First-principles data

We ran MACE-MPA-0 (machine-learned potential) on In2Sc2YN5 (R3m, No. 160) and found that its atomic volume is 12.7 Å³/atom.
We ran SevenNet-l3i5 (machine-learned potential) on AlTiBi2O6 (P4/mmm, No. 123) and found that its atomic volume is 11.6 Å³/atom.
When In3NAs2 (Imm2, No. 44) (+3% biaxial strain in the (001) plane) is calculated with WC, the atomic volume is 24.1 Å³/atom.
When Mn2Tb2Mg (P4/mbm, No. 127) is calculated with PBE, the atomic volume is 22.6 Å³/atom.
When Ga3InN4 (I4/mmm) is calculated with PBEsol, the atomic volume is 10.3 Å³/atom.
Experimentally, Cd3P2 (Pn-3m) has a volume of 22.25 Å³/atom (diffraction). When Cd3P2 (tricadmium diphosphide) (Pn-3m, No. 224) is calculated with PET-OMat-S (machine-learned potential), the atomic volume is 24.7 Å³/atom.
When unstrained GeO2 (P3121) is measured, the volume is 13.54 Å³/atom (298 K, diffraction). When hexagonal germanium oxide (+1.5% uniaxial strain along [1-100]) is calculated with PBEsol, the atomic volume is 13.7 Å³/atom.
In the lab, HfSi (Pnma) shows a volume of 16.97 Å³/atom (diffraction). We ran PET-MAD-S 1.6 (machine-learned potential) on HfSi (hafnium monosilicide) (Cmmm, No. 65) (started as Amm2) and found that its atomic volume is 17.5 Å³/atom.
In the lab, unstrained MgO (Fm-3m) shows a volume of 9.34 Å³/atom (diffraction). We ran rigid-ion Morse (force field) on wurtzite magnesia (P63mc, No. 186) (+0.8% uniaxial strain along [0001]) and found that its atomic volume is 12.1 Å³/atom.
We ran PBEsol on HfZr2TiO8 (C222) (-0.8% uniaxial strain along [001]) and found that its atomic volume is 13.4 Å³/atom.
We ran PET-OMAD-S (machine-learned potential) on Ir2Ni2SiGe3 (Pm) (+3% biaxial strain in the (001) plane) and found that its atomic volume is 14.2 Å³/atom.
When Ni3K2SbO8 (R-3m, No. 166) is calculated with CHGNet 0.3.0 (machine-learned potential), the atomic volume is 13.5 Å³/atom.
Measurements on unstrained HgCsBr3 (Pm-3m) find a volume of 38.42 Å³/atom (diffraction). When HgCsBr3 (Pm-3m, No. 221) (-3% uniaxial strain along [111]) is calculated with LAK, the atomic volume is 36.3 Å³/atom.
When CrTi2TaC4 (Cmmm) is calculated with PBE, the atomic volume is 10.1 Å³/atom.
When SrPb2TeO6 (Fm-3m) is calculated with MACE-MPA-0 (machine-learned potential), the atomic volume is 16.0 Å³/atom.
When Pb3S2Te (I4/mmm, No. 139) (-1% uniaxial strain along [001]) is calculated with PET-OMat-S (machine-learned potential), the atomic volume is 29.9 Å³/atom.
When ordered Na0.75Li0.25Br (P-43m, No. 215) is calculated with LDA, the atomic volume is 29.9 Å³/atom.
When Nb3Sb (Pm-3n) is measured, the volume is 18.24 Å³/atom (diffraction). When Nb3Sb (Pm-3n, No. 223) is calculated with LDA, the atomic volume is 17.6 Å³/atom.
When ZnPtTaLu (P4mm, No. 99) is calculated with PET-MAD-S 1.6 (machine-learned potential), the atomic volume is 18.1 Å³/atom.
Experimentally, KNbO3 (P4mm) has a volume of 12.98 Å³/atom (diffraction). We ran PBEsol on rhombohedral KNbO3 (R3m) (started as R3c) and found that its atomic volume is 12.8 Å³/atom.
When PbLi4Se2I2 (P4/mmm, No. 123) (+1.2% uniaxial strain along [100]) is calculated with PET-MAD-S 1.6 (machine-learned potential), the atomic volume is 27.9 Å³/atom.
In experiments on unstrained Ta (P-421m), the volume is 18.44 Å³/atom (295 K, diffraction). When β-tantalum metal (P42/mnm, No. 136) (-0.5% biaxial strain in the (001) plane) is calculated with SevenNet-0 (machine-learned potential), the atomic volume is 18.7 Å³/atom.
When NbN (Fm-3m) is measured, the volume is 10.57 Å³/atom (diffraction). We ran LDA on cubic niobium mononitride and found that its atomic volume is 10.6 Å³/atom.
We ran PBE+U on MnIrSr4O8 (P4/mmm, No. 123) and found that its atomic volume is 13.9 Å³/atom.
We ran PBE+U on MnK2RbO3 (C2/m, No. 12) and found that its atomic volume is 19.6 Å³/atom.
We ran PBE on InNi2La2 (P4/mbm, No. 127) and found that its atomic volume is 22.8 Å³/atom.
We ran r2SCAN+D3(BJ) on ordered W0.25Mo0.75S2 (Imm2, No. 44) (-3% uniaxial strain along [001]) and found that its atomic volume is 17.6 Å³/atom.
When Al2ScBN4 (P3m1, No. 156) is calculated with r2SCAN+SOC, the atomic volume is 10.3 Å³/atom.
When HfNbCN (R3m) (+1.5% uniaxial strain along [1-100]) is calculated with PBE, the atomic volume is 11.7 Å³/atom.
We ran PBE on SnAlZr4 (P-6m2, No. 187) and found that its atomic volume is 21.7 Å³/atom.
We ran PET-OMat-S (machine-learned potential) on NiMnB2P2 (Pm, No. 6) and found that its atomic volume is 10.7 Å³/atom.
When ordered Cd0.25Mg0.75O (Pm, No. 6) is calculated with PBEsol, the atomic volume is 12.9 Å³/atom.